First-principles data

Calculations on Hf7CN6 in R-3m with DFT (PBEsol) yield an average volume per atom of 11.5 Å³ per atom.
With rVV10, we obtain for lonsdaleite-type tin an average volume per atom of 37.4 Å³ per atom. Experiment gives Sn (I41/amd) a volume of 27.06 Å³/atom (298 K, diffraction).
With GFN1-xTB (tight binding), we obtain for Ga5AlAs6 in P3m1 (-2.4% biaxial strain in the (0001) plane) an average volume per atom of 22.9 Å³ per atom.
Calculations on TaNbC2 in C2/m (C2/m order) with DFT (PBE) yield an average volume per atom of 11.2 Å³ per atom.
With DFT (PBE), we obtain for NiRb2Te2 in Immm (-1% axial strain in the [010] direction) an average volume per atom of 34.7 Å³ per atom.
With DFT (PBE), we obtain for Al2GaSb3 in P3m1 an average volume per atom of 30.2 Å³ per atom.
Calculations on GaGe2ScTe5 in P3m1 with rev-vdW-DF2 yield an average volume per atom of 28.0 Å³ per atom.
With DFT (PBE), we obtain for LuO7Si2Y in C2 (biaxial ε∥ = -1.5%, (001) plane) an average volume per atom of 12.8 Å³ per atom.
With PET-OMAD-S+D3(BJ) (machine-learned potential), we obtain for Li2GaAlO4 in C2/m (+3% biaxial strain in the (010) plane) an average volume per atom of 8.6 Å³ per atom.
With SevenNet-0 (machine-learned potential), we obtain for NbRu in R-3m an average volume per atom of 16.3 Å³ per atom. Experiment gives NbRu (P4/mmm) a volume of 15.21 Å³/atom (diffraction).
With LDA+U, we obtain for Ga3La in Pm-3m an average volume per atom of 20.6 Å³ per atom.
With DFT (PBEsol), we obtain for Al2Ga3InN6 in P3m1 (biaxial ε∥ = -1%, (11-20) plane) an average volume per atom of 11.6 Å³ per atom.
With DFT (PBEsol), we obtain for Au2GeS4Zn in I-42m (under an applied pressure of 3 GPa) an average volume per atom of 20.2 Å³ per atom.
With SevenNet-l3i5+D3(BJ) (machine-learned potential), we obtain for lanthanum dititanate in Cmc2_1 (biaxial ε∥ = -0.5%, (010) plane) an average volume per atom of 12.6 Å³ per atom. When unstrained La2Ti2O7 (P21) is measured, the volume is 12.65 Å³/atom (diffraction).
Calculations on M'-LuTaO4 in P2/c (at 5 GPa) with DFT (PBE) yield an average volume per atom of 11.9 Å³ per atom. In experiments on LuTaO4 (P2/c) at ambient pressure, the volume is 11.92 Å³/atom (diffraction).
With PET-MAD-S 1.6+D3(BJ) (machine-learned potential), we obtain for AsPPbSn in R3m an average volume per atom of 32.8 Å³ per atom.
Calculations on KO3Pd2 in R-3m (biaxial ε∥ = +0.5%, (0001) plane) with DFT (PBE) yield an average volume per atom of 17.4 Å³ per atom. When unstrained KO3Pd2 (R-3m) is measured, the volume is 16.66 Å³/atom (293 K, diffraction).
Calculations on CoNiGeSi in Pmm2 (-3% biaxial strain in the (100) plane) with SevenNet-0 (machine-learned potential) yield an average volume per atom of 12.2 Å³ per atom.
With MACE-MPA-0 (machine-learned potential), we obtain for CdZnSe2 in P-4m2 an average volume per atom of 26.8 Å³ per atom.
With MACE-MPA-0+D3(BJ) (machine-learned potential), we obtain for 1T-hafnium diselenide (biaxial ε∥ = -4.5%, (0001) plane) an average volume per atom of 22.2 Å³ per atom.
Calculations on Cd2SeTe in P3m1 (-3% biaxial strain in the (0001) plane) with PET-OMat-S (machine-learned potential) yield an average volume per atom of 31.9 Å³ per atom.
With PET-OMat-S (machine-learned potential), we obtain for LiBeAs in P4/nmm an average volume per atom of 14.5 Å³ per atom. When LiBeAs (P4/nmm) is measured, the volume is 14.57 Å³/atom (diffraction).
With DFT (PBE), we obtain for Al2Cd3Pt3 in Pmm2 an average volume per atom of 18.4 Å³ per atom.
Calculations on In2Zn in I4/mcm (+2.4% axial strain in the [001] direction) with PET-MAD-S 1.6 (machine-learned potential) yield an average volume per atom of 21.9 Å³ per atom.